Simulation summary

niobium antimonide NbSb2 [C2/m]
functional: DFT-r2SCAN
modulus of rigidity: 74 GPa
Young's modulus: 180 GPa

VO(AsO4) [P-1]
functional: r2SCAN+rVV10
modulus of rigidity: 47 GPa
Young's modulus: 109 GPa

Ti2TaO6 [P42/mnm], (110) surface
functional: DFT-r2SCAN
γ_surf: 0.8 J/m²

La4O5Te [I-4m2], (001)-oriented surface
functional: DFT-r2SCAN
remark: may be polar
γ_surf: 1.6 J/m²

ZrTl2 intermetallic [P4/mmm]
functional: DFT-r2SCAN
volume: 29 Å³/atom

ScNi3 [P-4m2], (001) surface
functional: DFT-r2SCAN
γ_surf: 2.0 J/m²

RbZr4O2N3 [R-3m]
functional: DFT-r2SCAN
volume: 13 Å³/atom

ErNb4Se8 [P-6m2]
functional: r2SCAN+rVV10
volume: 23 Å³/atom

cobalt nickel silicide Co2NiSi6 [P-3m1]
functional: DFT-r2SCAN
B0: 192 GPa

KPd11Ag24 intermetallic [Cm]
functional: DFT-r2SCAN
heat of formation: 0.0 eV per atom

nickel tungsten oxide NiWO4 [P-42_1m]
functional: r2SCAN+U
largest atom-resolved magnetic moment: 1.68 μB
magnetisation μ0M: 0.00 T
energy of the lowest non-ferromagnetic order relative to the ferromagnetic state: -1 meV per magnetic atom
expt.: NiWO4 (P2/c): ordered moment 2.25 μB (single crystal, for Ni, single-crystal neutron diffraction)

lanthanum bismuth aluminum oxide LaBiAl2O6 [Cmc2_1]
functional: DFT-r2SCAN
volume: 11 Å³/atom

LuYSeS [R3m], (01-12) surface
functional: RPBE
RPBE molecular adsorption energy of N2: -0.22 eV

Na5Ir8B8 [I4/mmm], (001) surface
functional: r2SCAN+rVV10
γ_surf: 0.2 J/m²

lanthanum tungsten nitride LaWN3 [C2/c]
functional: DFT-HSE06
calculated energy band gap: 3.5 eV
expt.: LaWN3 (R3c): band gap 1.2 eV (powder)

CsNaLiGaAs2 [Pbcm]
functional: HSE06+D3
calculated energy band gap: 1.6 eV

RbBa6SrBi3Te3 [R3], (02-21)-oriented surface
functional: r2SCAN+rVV10
γ_surf: 0.6 J/m²

GeSb4Se7 [P-3m1]
functional: vdW-DF-cx
density ρ: 5.99 g/cc
ΔE vs. competing phases: -3 meV atom⁻¹
density of states at the Fermi energy: 0.00 per eV per atom

Ni3Sb2S2 [C2/m]
functional: DFT-r2SCAN
volume: 17 Å³/atom

Mg3Cd(O2)F6 [R-3], (3-1-21)-oriented surface
functional: r2SCAN+rVV10
remark: perhaps lowered by a distortion
γ_surf: 0.8 J/m²

silver zinc indium sulfide AgZn2InS4 [I-4]
functional: DFT-r2SCAN
net magnetic moment μ: 0.0 μB per atom

NaSr4GaAs2Te3 [P21/c]
functional: r2SCAN+rVV10
net magnetic moment μ: 0.0 μB per atom

K2BeSnSe4 [I-42m]
functional: r2SCAN+rVV10
weighted surface energy γ̄ (Wulff shape): 0.41 J/m²
percentage of total facet area from the dominant form in the equilibrium morphology: 44 %
Wulff shape flatness: 1
elongation of the equilibrium crystal habit: 1.76
sphericity (Wulff construction): 0.91
E_f of a 5 nm nanoparticle: -0.912 eV per atom

Y3Pt4Al7 intermetallic [C2/m]
functional: DFT-r2SCAN
volume: 18 Å³/atom

Cs2La3BiTe4 [Immm]
functional: r2SCAN+rVV10
density ρ: 5.62 g/cc
ΔE vs. competing phases: 54 meV atom⁻¹
cohesive energy of the solid: 4.29 eV per atom

Sr3Te2S [P-3m1]
functional: r2SCAN+rVV10
net magnetic moment μ: 0.0 μB per atom

lithium silver tantalum oxide LiAg3Ta4O12 [Pm], (10-1)-oriented surface
functional: DFT-r2SCAN
γ_surf: 0.9 J/m²

GaAl3N4 [Cm]
functional: r2SCAN+rVV10
modulus of rigidity: 127 GPa
Young's modulus: 316 GPa

Ga13Sb12Se13 [P3]
functional: DFT-HSE06
calculated energy band gap: 1.1 eV

CsCa2PdSbO6 [C2/c]
functional: r2SCAN+rVV10
density ρ: 5.33 g/cc
ΔE vs. competing phases: 99 meV atom⁻¹
cohesive energy of the solid: 4.76 eV per atom

rubidium tantalum selenide Rb3TaSe4 [Pmn2_1]
functional: r2SCAN+rVV10
modulus of rigidity: 6 GPa
Young's modulus: 16 GPa

La4O4SeS2 [Amm2]
functional: r2SCAN+rVV10, averaged at 300 K
direction-averaged hole mass: 1.28 mₑ